DFT results

Compound  Space group  System  Theory  Computed smallest direct gap [eV]  experiment
cubic dirubidium selenide  -  -  r2SCAN+D4  2.531  -
BN  Fmm2  -3% biaxial strain in the (010) plane  HSE06@PBE  6.156  BN (hexagonal (layered), P63/mmc): smallest direct gap 6.42 eV (film, 300 K, photocurrent excitation spectroscopy)